Calculated properties

wurtzite boron nitride (-0.75% biaxial strain parallel to (0001)) was studied in PBEsol, where its calculated band gap equals 4.87 eV. When unstrained BN (phase not stated) is measured, the band gap is 6.0 eV.
Within PBE, cubic Mg4ZrN4 [P-43m] is found to have a lattice constant a of 4.941 Å, a density of 3.365 g/cm³, a mean distance to the nearest neighbour of 2.119 Å, a shortest distance from N to its first shell of neighbours of 2.103 Å and a longest distance from N to its first shell of neighbours of 2.177 Å.
cubic BaTi2SnO6 [Fm-3m] was studied in SevenNet-0 (machine-learned potential), where its volume equals 12.7 Å³ per atom.
rhombohedral CoPt3Sn4 [R3m] was studied in PBEsol, where its density of states at the Fermi level equals 0.509 states/eV per atom.
tetragonal Sr2HfRuO6 [P4/mmm] (-0.8% biaxial strain parallel to (100)) was studied in PBE (remark: doubtful), where its density of states within about 0.2 eV of the Fermi level equals 0.250 states/eV per atom, its spin polarisation near the Fermi level equals -54.65 %, its largest spin moment on one atom equals 1.380 μB and its energy relative to the unstrained cell equals 1.858 meV/atom.
Within PET-MAD-S 1.6 (machine-learned potential), trigonal InGaAlP3 [P3m1] (keeping the InGaAlAs3 lattice) is found to have a bulk modulus of 47 GPa.
cristobalite-type BPO4 [I-4] was studied in PBE+D3(BJ), where its calculated smallest direct gap equals 7.644 eV.
monoclinic ordered Si0.5Ge0.5 [P21/m] was studied in PBE, where its mean electron effective mass equals 0.27 electron masses.
Within r²SCAN, tetragonal MgZr2N3Br [P4/mmm] (keeping the MgZr2N3I lattice) is found to have a bulk modulus of 77 GPa.
Within PBE, monoclinic ordered Mg0.5Cd0.5Se0.75Te0.25 [Cm] (remark: without LO-TO splitting) is found to have a highest zone-center phonon frequency of 277 cm⁻¹.
tetragonal TaMoCo6 [P4/mmm] (+4.5% biaxial strain parallel to (001)) was studied in WC, where its calculated band gap equals 0.00 eV.
A two-dimensional crystal of GeBi2Te4 was studied in LDA, where its ionization potential equals 5.37 eV.
Within SCAN, rocksalt vanadium monoxide [Fm-3m] (remark: not the ground state; doubtful) is found to have a density of states within about 0.2 eV of the Fermi level of 1.182 states/eV per atom and a mean Fermi velocity of 4.139 10⁵ m/s.
trigonal lanthanum aluminate [P3m1] was studied in r²SCAN, where its volume equals 13.5 Å³ per atom. As measured, LaAlO3 (Pm-3m) has a volume of 11.08 Å³/atom (diffraction).
Within PBEsol, orthorhombic ordered Ta0.5Nb0.5As [Imm2] (-0.5% biaxial strain parallel to (001)) is found to have a lowest optical phonon at the zone centre (negative if imaginary) of 134.3 cm⁻¹.
Cd5Ga3 [Pmmm] (+2% biaxial strain in the (010) plane) was studied in PBEsol, where its mean in-plane stress, positive in tension equals 1.625 GPa.